Simulation summary

r2SCAN run on TaMoN (R3m) finished: average volume per atom = 12.7 Å3/atom [measured: TaMoN (P4/nmm): volume = 12.34 Å³/atom (diffraction)]
rev-vdW-DF2 run on MnPt2O6 (P-31m) finished: average volume per atom = 11.5 Å3/atom